VCoNi2Si5 [Imm2], (100) surface, 7.6 Å film by HISS => computed band gap 0.00 eV
HfCu2Al [#194], Si atom occupying an Al lattice site (Si_Al), site fraction 1/8 by DFT-HSE06 => electronic density of states near the Fermi level (within about 0.4 eV) 0.265 states/eV per atom
YCuF6 [#148] by r²SCAN+rVV10 => computed widest band gap in the vicinity of the Fermi level 5.548 eV, computed electronic gap between occupied and empty levels 2.069 eV
chalcopyrite CuBSe2 [#122], Ge atom occupying a Cu lattice site (Ge_Cu), site fraction 1/10 by r²SCAN+D3(BJ)-ATM => net magnetic moment of the simulation cell (spin only) 1 μB, largest local magnetic moment (spin contribution) 0.270 μB
Y2Fe3Al [#194], (10-10) face, 4.5 Å slab by DFT-HSE06 => net magnetization 1.16 μ_B/atom
SrAg2AuGa4 [#139] by MACE-MPA-0 (machine-learned potential) => mean atomic volume 21.8 Å^3/atom
C40 CrSi2, Pb atom occupying a Si lattice site (Pb_Si), site fraction 1/18 by DFT-PBEsol => computed widest band gap in the vicinity of the Fermi level 0.213 eV, computed electronic gap between occupied and empty levels 0.213 eV [observed: undoped CrSi2 (C40 hexagonal, P6222): band gap 0.35 eV (indirect)]
Hf6ZnGa2 [#189] by DFT-PBEsol => electronic density of states near the Fermi level (within about 0.4 eV) 0.923 states/eV per atom
Pd3Se4 [#141], Te atom occupying a Se lattice site (Te_Se), site fraction 1/16 by DFT (LDA) (remark: doubtful: it includes the strain energy of another functional's geometry) => substitution energy 0.07 eV
Ir2HgO6 [#162], neutral Ir self-interstitial (Ir_i), 27-atom supercell by SCAN => electronic density of states near the Fermi level (within about 0.4 eV) 0.550 states/eV per atom, spin polarization near EF 2.18 %, net magnetic moment of the simulation cell (spin only) 1.891 μB, largest local magnetic moment (spin contribution) 0.199 μB
Ba2Al [#139], neutral missing Al atom (v_Al), in the aluminum-rich limit, using a cell of 27 atoms by DFT-HSE06 (remark: doubtful: it includes the strain energy of another functional's geometry) => defect formation energy 0.43 eV
Ta2AlC [R3m], (11-20) surface, 6.1 Å film by DFT-HSE06 (remark: doubtful: it includes the strain energy of another functional's geometry) => surface energy 3.01 J/m^2
MgHg2MnTe4 [#115] by HISS => largest local magnetic moment (spin contribution) 4.704 μB
Sn3Ge8Si [#8], C atom occupying a Ge lattice site (C_Ge) (site 8 of 8), site fraction 1/24 by DFT-r2SCAN => a 15.27 Å, lattice constant b 4.100 Å, c-axis lattice parameter 9.844 Å, average distance from the dopant site to its 4 nearest neighbors 2.181 Å, relative variation of the volume per atom -2.932 %
Ti5Ru4Al [#123] by r²SCAN+D3(BJ) => electronic density of states near the Fermi level (within about 0.4 eV) 0.542 states/eV per atom
SrMg2Ir2, (100)-oriented film, slab thickness of about 11 Å, indexed in the ordered cell, Ir atoms nearest the surface replaced with Ru by HISS => net magnetization 0.25 μ_B/atom
Na2SO3 [#147], neutral missing O atom (v_O), 36-atom supercell by r²SCAN0 => computed widest band gap in the vicinity of the Fermi level 5.194 eV, computed electronic gap between occupied and empty levels 5.194 eV
BaPdCl4 [#60] by DFT-HSE06 => a 6.966 Å, lattice constant b 12.65 Å, c-axis lattice parameter 7.653 Å, crystal density 3.799 g/cm^3, avg. NN distance rNN 2.454 Å, minimum nearest-neighbour distance 2.304 Å [observed: a = 6.867, b = 12.588, c = 7.502 Å (diffraction, on the paper's own axes)]
Ti2Cu3Al [Cmmm], (010) surface, 12.7 Å film by DFT-r2SCAN => vacuum work function 3.92 eV
tetragonal YMn2B2 [I4/mmm, #139], neutral Mn antisite on the Y site, cell size N_atoms = 25 by DFT-HSE06 => electronic density of states near the Fermi level (within about 0.4 eV) 0.270 states/eV per atom, spin polarization near EF -8.36 %, net magnetic moment of the simulation cell (spin only) 29.53 μB, largest local magnetic moment (spin contribution) 4.572 μB
KNbO3 [Amm2], Si substituting for O (6-fold site), 1 in 18 by BLYP => net magnetic moment of the simulation cell (spin only) 2 μB
Nb2CuC MAX phase, neutral missing C atom (v_C), 32-atom supercell by optB86b-vdW => electronic density of states near the Fermi level (within about 0.4 eV) 0.698 states/eV per atom
Ti3C2N [#12], Mo atom occupying a Ti lattice site (Mo_Ti) (site 2 of 2), site fraction 1/15 by DFT-r2SCAN => substitution energy 2.29 eV
Hf6Zr2C3N5 [#8] by SOGGA => electronic density of states near the Fermi level (within about 0.4 eV) 0.248 states/eV per atom
Ir3Zn2Ga [#65], (010) face, 19.1 Å slab by OFR2 => electronic density of states near the Fermi level (within about 0.2 eV) 0.522 states/eV per atom
Na2PdCl6 [R-3], sheet, 3 layers by DFT-PBEsol => CBM depth below vacuum 5.96 eV
BaSrTl4S4 [#10] by rev-vdW-DF2 => orientationally averaged effective hole mass (harmonic average) 0.366 m_0, mixing energy relative to BaTl2S2 and SrTl2S2 in the R-3m structure 4.887 meV atom⁻¹
Ti3TaIn2 [P-3m1] by OFR2 => electronic density of states near the Fermi level (within about 0.2 eV) 0.743 states/eV per atom
Ag5Sn, (010) film, about 9 Å thick ({110} on the underlying cubic axes), with Au for the outermost Ag by DFT-r2SCAN => vacuum work function 4.68 eV
Cd3HgO4 [#31] by DFT-r2SCAN => mean atomic volume 16.6 Å^3/atom
MgIr2In [#123], neutral missing In atom (v_In), 32-atom supercell by DFT-HSE06 => electronic density of states near the Fermi level (within about 0.4 eV) 0.309 states/eV per atom
AlGaNb2O8 [#8] by DFT-PBEsol (remark: doubtful) => orientationally averaged effective hole mass (harmonic average) 2.679 m_0